DFT results

Within DFT (r2SCAN), Ba5W2O11 [P1] is found to have a density of 6.19 g/cm^3, an energy above the lowest-energy combination of other phases of 53 meV atom⁻¹ and an atomization energy per atom of 6.08 eV/atom. ZnIrF₇ [Imma] was studied in DFT (r2SCAN), where its maximum magnetic moment on an individual atom equals 0.86 μB, its spontaneous magnetization equals 0.00 T and its lowest energy among non-FM spin configurations, referenced to FM equals -2 meV per magnetic atom. IrSiSb [Pmn2₁] was studied in DFT (r2SCAN), where its average volume per atom equals 19 A^3/atom. Ag₃V₂F₁₄ [R3̄m] was studied in r2SCAN+U, where its average volume per atom equals 14 A^3/atom. AgAu₄I₅ [P4̄2₁m] was studied in hybrid DFT (HSE06), where its computed band-gap energy equals 2.2 eV. Within r2SCAN+rVV10, Th₂Se₃S [P6̄2m] is found to have a B0 of 99 GPa. CdAs2P2 [P21/c] was studied in DFT (r2SCAN), where its enthalpy of formation equals -0.1 eV/atom. Ce₃Ga [Pm3̄m] was studied in DFT (r2SCAN), where its elastic shear modulus equals 32 GPa and its modulus of elasticity equals 76 GPa. Within DFT (r2SCAN), Li₃Mn₃CN₂ [P4/nmm] is found to have an average volume per atom of 10 A^3/atom. Within DFT (PBE), TaRuSb [F-43m] is found to have an enthalpy of formation of -0.4 eV/atom. Within DFT (r2SCAN), NaHg₂TaF₆ [Fm3̄m] is found to have an average volume per atom of 19 A^3/atom. CsHg4Cl5 [Immm] was studied in r2SCAN+rVV10, where its enthalpy of formation equals -1.0 eV/atom. Within DFT (PBEsol), Ba₂Ce₂Th₃O₁₁ [R3̄m] is found to have a Hubbard-I promotion energy of an f electron into empty conduction states of 3.0 eV. Within vdW-DF-cx, 2H-PbI2 [P-3m1] is found to have a computed offset of the lowest direct gap above the band gap Eg in a free-standing single layer of 0.35 eV, a depth of the highest occupied state below the vacuum level in an isolated layer of 6.37 eV, a vacuum-level shift from one side of a freestanding layer to the other of 0.00 eV, a computed band gap increase from bulk to freestanding monolayer of 0.40 eV and a net magnetic moment per unit area of a freestanding monolayer of 0 μB per nm². Within r2SCAN+U, Rb₆V₁₁O₂₈ [Cm] is found to have an average volume per atom of 16 A^3/atom. scandium fluoride [I4̄] was studied in DFT (r2SCAN), where its average volume per atom equals 10 A^3/atom. Experimentally, ScF3 (Pm-3m) has a volume of 16.15 Å³/atom (300 K, diffraction). BaCu2SnSe4 [Ama2] was studied in DFT (r2SCAN), where its density equals 5.43 g/cm^3, its energy above the lowest-energy combination of other phases equals -1 meV atom⁻¹ and its atomization energy per atom equals 3.78 eV/atom. When it is measured, the density is 5.501 g/cm³ (orthorhombic, X-ray density). Within r2SCAN+U+rVV10, tungsten tetrachloride [P1̄] is found to have a density of 4.41 g/cm^3 and an energy above the lowest-energy combination of other phases of 32 meV atom⁻¹. Experimentally, WCl4 (C2/m) has a density of 4.624 g/cm³ (298 K). MnBe₂B₂ [Immm] was studied in DFT (r2SCAN), where its density equals 3.94 g/cm^3, its energy above the lowest-energy combination of other phases equals 267 meV atom⁻¹, its atomization energy per atom equals 4.62 eV/atom and its DOS at EF equals 0.20 per eV per atom. La₈(CN₂)₁₁I₂ [Imm2] was studied in r2SCAN+rVV10, where its elastic shear modulus equals 31 GPa and its modulus of elasticity equals 83 GPa. LiGaSi₂O₆ [Cc] was studied in DFT (r2SCAN), where its ε∞ equals 1.98, its lowest zone-centre optical mode frequency equals 31 1/cm and its frequency of the highest optical mode at the Γ point (LO–TO splitting included) equals 1182 1/cm. Within an optimally tuned hybrid with spin-orbit coupling, tetragonal BiOBr [P4/nmm] is found to have a computed band-gap energy of 3.4 eV. Experimentally, it has a band gap of 2.75 eV. Fe₃Al₂Cr₃O₁₂ [R3] was studied in DFT (r2SCAN), where its elastic shear modulus equals 113 GPa and its modulus of elasticity equals 291 GPa. Within DFT (r2SCAN), ThRuGa [P-62m] is found to have a B0 of 129 GPa. Within DFT (r2SCAN), Sc₂Zr₁₃Al₅ [I4/mmm] is found to have a net magnetic moment μ of 0.0 μ_B/atom. CsLaHfO4 [P4/nmm] was studied in DFT (r2SCAN), where its computed band-gap energy equals 3.8 eV. Fe4Co5Ge3 [I-4m2] was studied in DFT (r2SCAN), where its enthalpy of formation equals -0.2 eV/atom. K₂MnIO₆ [I4/mmm] was studied in DFT (r2SCAN), where its net magnetic moment μ equals 0.4 μ_B/atom. Within DFT (r2SCAN), PdCrS2 [R-3m] is found to have a maximum magnetic moment on an individual atom of 2.51 μB, a spontaneous magnetization of 0.00 T, an abs(P(EF)) of 0.0 % and a lowest energy among non-FM spin configurations, referenced to FM of -40 meV per magnetic atom. Within DFT (r2SCAN), MgNbAu₂ [Fm3̄m] is found to have an enthalpy of formation of -0.2 eV/atom. CaNiGeH [P4/nmm] was studied in DFT (PBEsol), where its Allen–Dynes logarithmic average frequency equals 12.6 meV, its clean-limit London penetration depth equals 52 nm, its ξ0 (clean limit) equals 4990 nm and its product λ⟨ω²⟩ of EPC constant and mean square phonon frequency equals 201 meV². MnAlC₂ [P6₃/mmc] (non-spin-polarized) was studied in DFT (r2SCAN), where its average volume per atom equals 8 A^3/atom.